| Formula | Space group | System | Functional | Remark | Result | experiment |
|---|---|---|---|---|---|---|
| BiSb3SeTe5 | No. 8 | - | r2SCAN+rVV10 | doubtful: it includes the strain energy of another functional's geometry | ΔH_f -0.17 eV/atom | - |
| Ti2PtCu | No. 123 | - | RPBE | - | mean density of states in a window of roughly ±0.2 eV centred on E_F 1.218 states/eV per atom; average electron speed at the Fermi level 2.597 10⁵ m/s | - |
| MgCdS2 | No. 156 | - | optB88-vdW | doubtful: it includes the strain energy of another functional's geometry | ΔH_f -1.25 eV/atom | - |
| CrI2 | P21 | +3% biaxial strain in the (010) plane | r2SCAN+D3(BJ) | - | largest atomic spin magnetic moment 3.829 Bohr magnetons; ΔE vs. the undeformed cell 9.455 meV per atom; avg. in-plane stress (+ = tension) 1.468 GPa | unstrained CrI2 (Cmc21): ordered moment 2.95 μB (for Cr, 8 K, time-of-flight neutron powder diffraction) |
| TiSiC2 | R3m | - | DFT (PBE) | - | V/N 11.8 Å³ per atom | - |
| rhombohedral BaTiO3 | No. 160 | - | r2SCAN meta-GGA | - | static dielectric constant ε_0 39.0 | static permittivity 500 (trigonal, 173 to 203 K, approximate, below 1e8 Hz) |
| HfZrS4 | P-3m1 | +0.8% biaxial strain in the (0001) plane | DFT-LDA | - | calculated energy band gap 0.56 eV | - |
| Ga3Al2InN3P3 | No. 157 | - | PET-MAD-S 1.6 (machine-learned potential) | - | B_0 116 GPa | - |
| K2PdC2 | No. 164 | -1.5% (10-10) biaxial strain | DFT (PBE) | - | ΔE vs. the undeformed cell 5.231 meV per atom; avg. in-plane stress (+ = tension) -2.237 GPa | - |
| 4H-Ge | - | - | GFN1-xTB (tight binding) | - | V/N 24.4 Å³ per atom | Ge (Fd-3m): volume 22.64 Å³/atom (298 K, diffraction) |
| AuIn2Sb2 | P-1 | - | DFT (PBEsol) | - | ΔH_f -0.06 eV/atom | - |
| Ta2O5 | No. 59 | -0.5% (001) biaxial strain | PET-OMAD-S (machine-learned potential) | doubtful | ΔE vs. the undeformed cell 1.171 meV per atom; avg. in-plane stress (+ = tension) -2.611 GPa | - |
| Mg4As2O9 | P-3c1 | -3.6% biaxial strain in the (0001) plane | PBE+D4 | - | conduction-band effective mass 0.41 m0 | - |
| GaAlAsSb | No. 160 | uniaxial strain ε = +2% along [0001] | DFT (PBEsol) | - | cell parameter a 4.155 Å; lattice parameter c 20.89 Å; calculated density 4.679 g/cm³; average distance from each atom to its closest neighbor 2.522 Å; distance from antimony to the closest atom in its first coordination shell 2.599 Å; d_max from Sb to its first coordination shell 2.703 Å | - |
| Cu7Zn | No. 10 | uniaxial strain ε = -2% along [100] | DFT (PBEsol) | doubtful | ΔE vs. the undeformed cell 2.430 meV per atom | - |
| WGeC2 | No. 156 | - | DFT (PBEsol) | - | mean density of states in a window of roughly ±0.4 eV centred on E_F 0.335 states/eV per atom | - |
| beta-BiI | C2/m | - | PBE+D3(BJ) | - | cell parameter a 14.47 Å; unit-cell parameter b 4.375 Å; lattice parameter c 10.57 Å; calculated density 7.038 g/cm³; average distance from each atom to its closest neighbor 3.087 Å; cell angle beta (conventional cell) 108.6 degrees | a = 14.251, b = 4.43, c = 19.976 Å (single crystal, 300 K, single-crystal X-ray diffraction, on the paper's own axes) |
| AlBNSb | No. 156 | - | rev-vdW-DF2 | doubtful | mean density of states in a window of roughly ±0.2 eV centred on E_F 0.211 states/eV per atom | - |
| SbAuNiSn | P3m1 | - | DFT (PBE) | - | mean density of states in a window of roughly ±0.2 eV centred on E_F 0.457 states/eV per atom; average electron speed at the Fermi level 7.064 10⁵ m/s; isotropically averaged Drude plasma energy 5.856 eV; ab-plane unscreened plasma frequency 6.377 eV; intraband plasma frequency ω_p (E ∥ c) 4.642 eV; direction-averaged ρλ 11.54 10⁻¹⁶ Ω m² | - |
| Al2PAs | No. 115 | - | DFT (PBEsol) | - | calculated density 3.065 g/cm³; average distance from each atom to its closest neighbor 2.400 Å | - |
| zinc-blende CdSe | F-43m | -1% biaxial strain in the (001) plane | r2SCAN+rVV10 | - | m_h* (harmonic average over directions) 0.218 m0; ΔE vs. the undeformed cell 0.727 meV per atom; avg. in-plane stress (+ = tension) -0.405 GPa | unstrained CdSe (P63mc): hole mass 0.6 m_e |
| Sn3Si7 | No. 160 | - | GFN1-xTB (tight binding) | - | C44 25.68 GPa | - |
| TiAlNb5Ru7 | No. 38 | uniaxial strain ε = +3% along [010] | r2SCAN meta-GGA | - | calculated energy band gap 0.00 eV | - |
| B20 CoSi | P213 | +4.5% shear strain between [001] and [110] | DFT (PBE) | - | ΔE vs. the undeformed cell 8.273 meV per atom; shear stress 5.433 GPa | - |
| Be2CrCo | No. 225 | - | MACE-MPA-0 (machine-learned potential) | - | ΔH_f -0.07 eV/atom | - |
| ZnSnN2 | No. 166 | fixed ZnGeN2 cell | optB88-vdW | - | lowest zone-center optical phonon frequency (negative if imaginary) 157.6 cm-1 | - |
| CaNiMn3O8 | No. 166 | - | PBE+U | - | cell parameter a 5.855 Å; lattice parameter c 16.92 Å | - |
| NiZnGa2 | P-3m1 | - | AM05 | - | calculated energy band gap 0.00 eV | - |
| Hf2NbSiO8 | Cmm2 | - | DFT (PBE) | doubtful | mean density of states in a window of roughly ±0.4 eV centred on E_F 0.254 states/eV per atom | - |
| Mg3Ag4In | R-3m | +1% biaxial strain in the (0001) plane, other dimensions held | DFT (PBEsol) | - | mean density of states in a window of roughly ±0.2 eV centred on E_F 0.253 states/eV per atom; ΔE vs. the undeformed cell 2.089 meV per atom; avg. in-plane stress (+ = tension) 1.831 GPa | - |
| WNBr | No. 187 | - | MACE-MPA-0 (machine-learned potential) | doubtful: it includes the strain energy of another functional's geometry | ΔH_f 0.28 eV/atom | - |
| CoFe | No. 65 | +4.5% strain along the [100] axis, no transverse cell relaxation | PET-OMat-S (machine-learned potential) | - | ΔE vs. the undeformed cell 15.96 meV per atom; σ (uniaxial, tension positive) 9.678 GPa | - |